wurtz-stannite Cu2CdSiS4 was studied in HSE06 with spin-orbit coupling where it matters, at 300 K, where its m*_DOS,h (HSE06) equals 1.20 m_0.

The (100) surface of Lu2Au2Sn [P4/mbm] was studied in DFT-r2SCAN, where its work function φ equals 4.31 eV.

Within HSEsol, KBa15Sn8Te24 [P1] is found to have a volume per atom of 39.1 Å³/atom.

The (105) surface of ScSi2 [I41/amd] was studied in DFT-r2SCAN, where its work function φ equals 4.30 eV.

Cl in an interstitial position (Cl_{i}) in Zr3NbC4 [R-3m] was studied in DFT-r2SCAN, where its change in total cell magnetisation on addition of one chlorine atom equals 0.00 μ_B.

ditungsten nitride (W2N) [I4_1/amd] was studied in r2SCAN+rVV10, where its weighted surface energy of the Wulff shape equals 2.68 J/m2, its Wulff shape flatness equals 1.01, its degree of elongation of the equilibrium particle shape equals 1, its sphericity (Wulff construction) equals 0.97 and its energy of formation of a 5 nm nanocrystal equals 0.087 eV per atom.

LiNd2RuO6 [P2_1/c] was studied in DFT-HSE06 (remark: 4f levels left out), where its calculated direct gap E_g^dir equals 2.55 eV.

Ti2V4O9 [P-3c1] was studied in r2SCAN+U, where its modulus of rigidity equals 96 GPa and its Young's modulus equals 250 GPa.

silver thioantimonite (Ag3SbS3) [P2_12_12_1] was studied in DFT-HSE06, where its calculated band gap equals 2.12 eV. Experimentally, Ag3SbS3 (pyrargyrite, R3c) has an optical gap of 1.93 eV (single crystal, 300 K, synthetic crystal, absorption edge).

The (100) surface of CaAu2Sn3 [C2/m] (slab: large) was studied in DFT-r2SCAN, where its COOH adsorption energy (r2SCAN) equals -1.12 eV, its HCOO adsorption energy (r2SCAN) equals -2.45 eV and its adsorption energy of COOH relative to that of HCOO at the r²SCAN level equals 1.333 eV.

The (011) surface of Pd5Si [C2/m] was studied in DFT-r2SCAN, where its surface energy equals 1.53 J/m2.

Within DFT-PBEsol, CsGaSe3 [P2_1/c] is found to have a density of 4.62 g/cc and an energy above the convex hull of competing phases of 15 meV/atom.

Within DFT-r2SCAN, the (131) surface of HfTaB3 [Cmcm] is found to have a surface energy of 3.10 J/m2.

ErPt2Si2 [I4/mmm] was studied in DFT-r2SCAN, where its density equals 12.08 g/cc, its energy above the convex hull of competing phases equals 67 meV/atom and its DOS(E_F) equals 0.52 per eV per atom.

LiZn2GaSe4 [I-42m] was studied in DFT-r2SCAN, where its magnetization M equals 0.00 μ_B/atom.

Nb36CrSi23 [Pmm2] was studied in DFT-PBEsol, where its formation energy from the elements equals -0.67 eV per atom.

Ba7MgSn12O32 [Cm] (no spin) was studied in r2SCANh, where its calculated band gap equals 3.54 eV.

Within band alignment in G0W0 (on r2SCAN's bands), the (112) surface of magnesium metasilicate post-perovskite is found to have an E_vac − E_VBM at the G0W0 level of 9.53 eV and a depth of the G0W0 conduction band minimum below the vacuum level at the most stable surface of 0.91 eV.

Within DFT-r2SCAN, Hf3Tc2Pd [P4/mmm] is found to have a volume per atom of 17.5 Å³/atom.

Within DFT-r2SCAN, Zr8C3O2 [C2/m] is found to have a formation energy from the elements of -1.36 eV per atom.

LaAg5F8 [I-4m2] was studied in DFT-r2SCAN, where its ion-clamped dielectric constant (r²SCAN) equals 3.29.

The (0001) surface of 1T-tantalum(IV) sulfide was studied in vdW-DF-cx, where its work function φ equals 5.24 eV. Measurements on TaS2 (P-3m1) find a work function of 5.2 eV.

Within DFT-r2SCAN, V4Al5 [C2/m] is found to have a magnetization M of 0.00 μ_B/atom.

Within DFT-HSE06, La15ScMo8O48 [Cm] is found to have a calculated band gap of 5.00 eV.